hafnium titanium molybdenum nitride (Hf2Ti3Mo3N8) (Pm)
functional: PET-MAD-S 1.6 (machine-learned potential)
bulk modulus K: 270 GPa

intermetallic AuIn (Pm-3m)
functional: SCAN
mean atomic volume: 20.1 Å^3/atom

Bi2O2Se (I4/mmm)
functional: WC
mean atomic volume: 18.2 Å^3/atom
measured: volume = 18.49 Å³/atom (diffraction)

molybdenum niobium titanium oxide (MoNbTi2O8) (C2/m)
functional: LDA+U
net spin moment: 0.21 Bohr magnetons per atom